Computed values

Compound; Symmetry; Theory; Volume [A^3/atom]; experiment
K-Pt-In compound KPtIn; P2_1/c; r2SCAN+rVV10; 28; -
cristobalite-like GeSe2; I-42d; r2SCAN+rVV10; 27; -
Hf3Al3N; Fd-3m; DFT (r2SCAN); 16; -
CaNi5Pt42; P-3m1; DFT (r2SCAN); 15; -
bixbyite-type vanadium trioxide; -; hybrid DFT (HSE06); 10; V2O3 (R-3c): volume = 9.91 Å³/atom (diffraction)
calcite-type magnesium carbonate; -; r2SCAN+rVV10; 9; volume = 9.32 Å³/atom (diffraction)
rubidium tin oxide (Rb2Sn2O3); R-3m; hybrid DFT (HSE06); 24; volume = 23.07 Å³/atom (diffraction)
Sb2SiO5; P2_1; DFT (r2SCAN); 18; -